| Formula | Symmetry | Case | expt. | Method | Remark | Result |
|---|---|---|---|---|---|---|
| Zr2TaSe5Te | Cm | sheet, 1-layer slab | - | rVV10 | - | density of states within about 0.2 eV of the Fermi level 0.430 states/eV per atom |
| Ti10Sn7 | P-31m | Sc substituting for Ti (14-fold site), 1 in 20 | - | TM | - | density of states within about 0.4 eV of the Fermi level 0.892 states/eV per atom |
| YbAu2Si2 | I4/mmm | (100) surface, 6.4 Å film | - | MACE-MPA-0 (machine-learned potential) | - | surface energy 0.90 J/m2 |
| SrRh6SiAs3 | P-6m2 | As_Rh⁰ (12-fold site), 33-atom cell, chemical potentials of the pure elements | - | r²SCAN | - | formation energy 2.46 eV |
| Ba3Fe2O8 | R-3m | - | - | WC | - | spin polarisation near the Fermi level 58.91 %; largest spin moment on one atom 2.215 μB |
| Ta8Ir8Al15Pb | I4mm | - | - | HSEsol | - | density of states within about 0.4 eV of the Fermi level 0.221 states/eV per atom |
| B3 magnesium telluride | - | Si_Te, 1 out of 16 | - | r²SCAN | - | lattice constant a 6.453 Å; mean distance from the doped site to its 4 nearest neighbours 2.717 Å; change in volume per atom -0.580 % |
| PtInF6 | C2/m | sheet, 2L | - | PBEsol | doubtful: the average over energy may be far from the value at the Fermi level itself, and can even change the other way | density of states within about 0.2 eV of the Fermi level 0.632 states/eV per atom |
| SnZrGe2O7 | C2 | neutral O vacancy (site 3 of 4), 33-atom cell, from the pure elements | - | r2SCAN+D3(BJ) | - | formation energy 4.00 eV |
| GeSbTe3 | P2_1/m | - | - | MS-B86bl | doubtful: it includes the strain energy of another functional's geometry | formation energy -0.06 eV/atom |
| V2Al3(001) surface | P4_132 | 8.3 Å thick film | - | PBEsol | - | calculated band gap 0.00 eV |
| rosiaite-type manganese antimonate(11-20) surface | - | 5.2 Å thick film | - | PBEsol+DMFT | doubtful: the cell's symmetry or starting geometry may have kept it from a lower structure | largest lasting moment of a d shell in the paramagnet 3.001 μB; largest instantaneous moment of a d shell 3.233 μB |
| MgYPd | P-62m | - | - | r²SCAN | - | lattice constant a 7.459 Å; lattice constant c 4.045 Å |
| AuAg2(100) surface | Immm | 5.7 Å thick film | - | PBEsol | doubtful | density of states within about 0.2 eV of the Fermi level 0.368 states/eV per atom |
| Fe6In2B | P-62m | - | - | PBEsol | - | density of states within about 0.4 eV of the Fermi level 0.773 states/eV per atom; spin polarisation near the Fermi level -50.71 %; largest spin moment on one atom 2.413 μB; magnetocrystalline anisotropy (positive for an easy axis) -0.034 meV/atom; magnetocrystalline anisotropy per volume (positive for an easy axis) -0.426 MJ/m³; orbital moment of the most magnetic element 0.073 μB |
| LiBaSb | P6_3/mmc | Zn_Li, 1 out of 8 | - | PBEsol+D3(BJ) | doubtful: it includes the strain energy of another functional's geometry | substitution energy 1.16 eV |
| scheelite-type scandium vanadate | I4_1/a | Pb_V, 25% Pb doping | undoped ScVO4 (I41/amd): optical gap 3.49 eV (77 K, lowest band of the luminescence excitation spectrum) | SCAN0 | - | calculated widest gap near the Fermi level 3.145 eV; calculated gap between filled and empty levels 0.627 eV; net spin moment of the cell 1 μB; largest spin moment on one atom 0.299 μB |
| MgNi4As2 | P42/mnm | (001) surface, 3.7 Å film | - | PBEsol+DMFT | - | largest lasting moment of a d shell in the paramagnet 0.206 μB; largest instantaneous moment of a d shell 0.995 μB; mass enhancement of the quasiparticles 1.723 |
| Pt3Ag | C2/m | O_i⁰, 36-atom supercell | - | r2SCAN+D3(BJ) | - | density of states within about 0.4 eV of the Fermi level 0.940 states/eV per atom |
| Hf2Ge | I4/mcm | Cd_Ge, 1 out of 8 | - | HSE06 | - | density of states within about 0.4 eV of the Fermi level 0.402 states/eV per atom |
| Ta6WMo | I4/mmm | W_Mo⁰, 32-atom supercell | - | HSE06 | - | density of states within about 0.4 eV of the Fermi level 0.893 states/eV per atom |
| Ga3AlSeTe5 | Cm | - | - | HSE06 | - | shortest distance between two atoms 2.363 Å |
| Hf3Se4Te2 | C2/m | V_Hf⁰ (next to 3 Se and 3 Te), 27-atom supercell | - | rVV10 | - | density of states within about 0.4 eV of the Fermi level 0.112 states/eV per atom |
| Y2Te3 (yttrium(III) telluride) | Fddd | (100) slab, 8.6 Å thick film | - | HISS | doubtful: it includes the strain energy of another functional's geometry | surface energy 0.71 J/m2 |